Computed values

Within PET-MAD-S 1.6 (machine-learned potential), orthorhombic Pb5SSe2Te2 (No. 44) is found to have a cell volume per atom of 31.3 Å3/atom. Within r²SCAN, monoclinic ordered Si2.5Ge0.5N4 (No. 9) (-0.8% strain applied along the [100] axis) is found to have a cell volume per atom of 10.7 Å3/atom. Within vdW-DF-C09, rhombohedral ordered Mg0.5Cd0.5Se (No. 160) is found to have a cell volume per atom of 27.2 Å3/atom. Within GFN1-xTB (tight binding), InGa5N6 (Cm) (+4.5% biaxial strain in the (001) plane) is found to have a cell volume per atom of 14.3 Å3/atom. orthorhombic Al3AsSb2 (No. 44) ((001) plane strained biaxially by -3%) was studied in PET-MAD-S 1.6 (machine-learned potential), where its cell volume per atom equals 26.3 Å3/atom. Within GGA-PBEsol, white tin (tin) is found to have a cell volume per atom of 26.9 Å3/atom. Experimentally, Sn (I41/amd) has a volume of 27.05 Å³/atom (diffraction). Within Stillinger-Weber (force field), orthorhombic Zn5S2SeTe2 (No. 20) is found to have a cell volume per atom of 24.0 Å3/atom. Within GGA-PBE, orthorhombic SrPbZrTiO6 (No. 25) (-1.5% strain applied along the [001] axis) is found to have a cell volume per atom of 13.8 Å3/atom. trigonal SnSTe (No. 164) was studied in optB88-vdW, where its cell volume per atom equals 29.6 Å3/atom. Cd3ZnS2Se2 (Cmm2) was studied in r²SCAN+D3(BJ), where its cell volume per atom equals 25.0 Å3/atom. Within revPBE, rhombohedral PbSnSbBi (No. 160) is found to have a cell volume per atom of 35.8 Å3/atom. Within PET-OMat-S+D3(BJ) (machine-learned potential), rhombohedral indium phosphide (No. 166) is found to have a cell volume per atom of 25.7 Å3/atom. Experiment gives InP (F-43m) a volume of 25.41 Å³/atom (diffraction).